Simulation summary

compound & space group & method & remark & formation energy [eV/atom] & lab value \\
\hline
orthorhombic As$_3$Ga$_3$InSb & Amm2, no. 38 & LDA & doubtful: it includes the strain energy of another functional's geometry & -0.22 & - \\
tetragonal Ag$_2$Cu$_2$Sn & I4mm, no. 107 & LDA & doubtful: it relaxed to a cell whose proportions differ from the given one's by over 8% & 0.10 & - \\
Ta4Nb3W & P4/mmm & r2SCAN+rVV10 & doubtful: it includes the strain energy of another functional's geometry & -0.02 & - \\
orthorhombic AgCa & Cmcm, no. 63 & optB88-vdW & - & -0.41 & formation enthalpy = -56 kJ/mol (alpha-TlI type, solution calorimetry) \\
orthorhombic GaN$_3$Sc$_2$ & Pmmm, no. 47 & HSE06 & - & -1.37 & - \\
tetragonal AsK$_2$Mg$_2$P & P4mm, no. 99 & PBEsol & - & -0.67 & - \\
tetragonal CaCu$_2$NSi$_2$ & I4/mmm, no. 139 & r2SCAN & - & -0.53 & - \\
monoclinic Br$_2$OSn$_2$ & C2/m, no. 12 & r2SCAN & doubtful: it includes the strain energy of another functional's geometry & -1.11 & - \\
rhombohedral C$_4$TaTi$_2$W & R3m, no. 160 & PET-OMAD-S (machine-learned potential) & - & -0.65 & - \\
monoclinic NiV$_2$O$_6$ (nickel metavanadate) & C2/m, no. 12 & r2SCAN & doubtful: it relaxed to a cell whose proportions differ from the given one's by over 8% & -2.23 & - \\
Sr2BaCaMg2P2As2 & Cm & r2SCAN+D3(BJ) & - & -1.26 & - \\
cubic F$_6$HfNb & Fm$\bar{3}$m, no. 225 & LAK & doubtful: it includes the strain energy of another functional's geometry & -3.32 & - \\
cubic AuBiPt$_6$ & Fm$\bar{3}$m, no. 225 & AM05 & doubtful: it includes the strain energy of another functional's geometry & 0.04 & - \\
orthorhombic Ge$_4$Sn & Imma, no. 74 & PBEsol & - & 0.04 & - \\
trigonal Al$_4$As$_6$GaIn & P3m1, no. 156 & PBEsol+D3(BJ) & doubtful: it includes the strain energy of another functional's geometry & -0.31 & - \\
rhombohedral La$_2$O$_6$ScY & R3, no. 146 & rVV10 & doubtful: it includes the strain energy of another functional's geometry & -3.66 & - \\